Compound; Space group; Functional; Remark; Calculated band-gap energy [eV]; measured
PtSnO4; I4_1md; HSE; -; 2.68; -
MgTa2N4; Cmcm; G0W0 with spin-orbit coupling; -; 1.25; -
wurtzite BeO; P63mc; HSE; -; 9.64; band gap 10.6 eV
Sr6La2Al5Ta3O24; R-3m; HSE; -; 5.05; -
Sc2Au; Pnma; r²SCAN; -; 0.00; -
delafossite NdCuO2; -; HSE; 4f levels left out; 3.78; optical gap 3.14 eV (powder)
alpha-SrAl2O4; -; HSE; -; 5.92; band gap 6.5 eV
La2O2(O2); C2/m; r2SCAN+rVV10; -; 3.94; -
Bi7RhBr8; P2_1/c; r2SCAN+rVV10; -; 0.96; -
pyrochlore Tb2Ti2O7; -; HSE; 4f levels left out; 4.49; -
Cu2HgSiTe2Se2; C2; HSE06 with spin-orbit coupling; -; 0.73; -
Cd4BeTe5; I-4; G0W0 with spin-orbit coupling; -; 1.96; -
KFeC6O6N3·4H2O; P2/c; HSE; -; 1.29; -
Ga7Al8PbSb16; P1; HSEsol; -; 0.00; -
ZnAlAsSe; Pmn2_1; HSE; -; 2.42; -
TiXe15N16H16O48F32; Cm; HSE; -; 0.00; -
KAgO; I4/mmm; HSE; -; 2.97; -
Sr23CaHf4O32; Cmmm; r2SCAN0; -; 6.18; -
LuMoO4; P2/c; HSE; -; 1.65; -
Ba7SrTi8O24; I4mm; HSE; -; 3.37; -
B2 LuIr; Pm-3m; r²SCAN; -; 0.00; -
Cs2PbTe2; P2_1/c; HSE; -; 1.74; -
CdSnSbAs; Cc; HSE; without spin-orbit coupling; 0.17; -
In9Sb8N; P1; HSE; -; 0.00; -